{"compound": "ordered Ge0.25Si0.75", "space_group": "I-42d", "system": "+1.5% uniaxial strain parallel to [100]", "method": "Tersoff (force field)", "average volume per atom [Å³/atom]": 20.8}
{"compound": "Bi2Sn3As6", "space_group": "R3m", "method": "vdW-DF2", "average volume per atom [Å³/atom]": 30.3}
{"compound": "WMo2Se2Te4", "space_group": "P3m1", "system": "-2% biaxial strain in the (0001) plane", "method": "optB88-vdW", "average volume per atom [Å³/atom]": 25.0}
{"compound": "Sr2AuBiO6", "space_group": "C2/m", "method": "MACE-MPA-0+D3(BJ) (machine-learned potential)", "average volume per atom [Å³/atom]": 15.3}
{"compound": "Mg2Cd2Zn2Se3S3", "space_group": "P1", "method": "HSE06", "average volume per atom [Å³/atom]": 24.3}
{"compound": "MgNiO2", "space_group": "Pmmm", "system": "-1.5% uniaxial strain parallel to [001]", "method": "rigid-ion Morse (force field)", "average volume per atom [Å³/atom]": 9.3}
{"compound": "hexagonal sodium phosphide", "method": "LDA", "average volume per atom [Å³/atom]": 21.8, "measured": "volume = 23.32 Å³/atom (165 K, diffraction)"}
{"compound": "MgLaAgAu", "space_group": "R3m", "method": "PET-MAD-S 1.6 (machine-learned potential)", "average volume per atom [Å³/atom]": 23.5}
{"compound": "MgYNi2P2", "space_group": "P-3m1", "method": "HSE06", "average volume per atom [Å³/atom]": 15.4}
{"compound": "Ga3AlN4", "space_group": "R-3m", "method": "PBEsol", "average volume per atom [Å³/atom]": 9.1}
{"compound": "SnSe2", "space_group": "R-3m", "system": "at 6 GPa", "method": "LDA", "average volume per atom [Å³/atom]": 22.1, "measured": "SnSe2 (P-3m1) at ambient pressure: volume = 25.64 Å³/atom (diffraction)"}
{"compound": "LiClF2", "space_group": "C2/m", "method": "PET-MAD-S 1.6+D3(BJ) (machine-learned potential)", "average volume per atom [Å³/atom]": 12.7}
{"compound": "ordered In0.6Ga0.4P0.4Sb0.6", "space_group": "R3m", "system": "+0.5% uniaxial strain parallel to [0001]", "method": "PBEsol", "average volume per atom [Å³/atom]": 28.6}
{"compound": "In2Ga2PAs3", "space_group": "P3m1", "system": "+1.2% uniaxial strain along [0001]", "method": "CAM-B3LYP", "average volume per atom [Å³/atom]": 25.1}
{"compound": "Au2SbAsS4", "space_group": "P1", "method": "PBEsol", "average volume per atom [Å³/atom]": 24.3}
{"compound": "α-bismuth selenide", "method": "LDA", "average volume per atom [Å³/atom]": 27.2, "measured": "volume = 28.38 Å³/atom (diffraction)"}
{"compound": "CoSnCl5F", "space_group": "P1", "system": "under 1 GPa pressure", "method": "HISS", "average volume per atom [Å³/atom]": 21.0}
{"compound": "VNb2CN2", "space_group": "I4/mmm", "method": "MACE-MPA-0 (machine-learned potential)", "average volume per atom [Å³/atom]": 10.6}
{"compound": "CdHg4S2Se3", "space_group": "Imm2", "method": "LDA", "average volume per atom [Å³/atom]": 26.6}
{"compound": "Ba2SrCu3O6", "space_group": "C2/m", "system": "(100) biaxial strain, ε = +2.4%", "method": "r2SCAN", "average volume per atom [Å³/atom]": 14.9}
{"compound": "K5InO4", "space_group": "P2/m", "method": "SevenNet-l3i5 (machine-learned potential)", "remark": "doubtful: it relaxed to a cell whose proportions differ from the given one's by over 8%", "average volume per atom [Å³/atom]": 24.9}
{"compound": "Hg2GeO4", "space_group": "Fddd", "method": "r2SCAN", "average volume per atom [Å³/atom]": 14.8, "measured": "volume = 14.35 Å³/atom (diffraction)"}
{"compound": "Rh2AgSn", "space_group": "Fm-3m", "method": "SCAN", "average volume per atom [Å³/atom]": 15.9}
{"compound": "K2CaSnS4", "space_group": "P2/m", "method": "PET-OMat-S (machine-learned potential)", "average volume per atom [Å³/atom]": 25.8}
{"compound": "GeSi5", "space_group": "P3m1", "method": "PET-MAD-S 1.6 (machine-learned potential)", "average volume per atom [Å³/atom]": 20.6}
{"compound": "AgGaI4", "space_group": "I-4", "system": "under 3 GPa pressure", "method": "r2SCAN", "average volume per atom [Å³/atom]": 34.2}
{"compound": "K2Li2SnTe4", "space_group": "Fmm2", "method": "PBEsol", "average volume per atom [Å³/atom]": 30.7}
{"compound": "PtAl7", "space_group": "Fmmm", "method": "EAM (force field)", "average volume per atom [Å³/atom]": 15.7}
{"compound": "trirutile magnesium tantalate", "system": "-0.8% uniaxial strain parallel to [110]", "method": "r2SCAN", "average volume per atom [Å³/atom]": 11.3, "measured": "unstrained MgTa2O6 (P42/mnm): volume = 11.38 Å³/atom (diffraction)"}
{"compound": "AgZnInTe3", "space_group": "P1", "method": "HISS", "average volume per atom [Å³/atom]": 31.9}
{"compound": "Ge2O", "space_group": "P-3m1", "method": "HISS", "average volume per atom [Å³/atom]": 14.5}
{"compound": "WSi2C3", "space_group": "Imm2", "system": "-0.75% uniaxial strain along [001]", "method": "PET-OMat-S (machine-learned potential)", "average volume per atom [Å³/atom]": 11.3}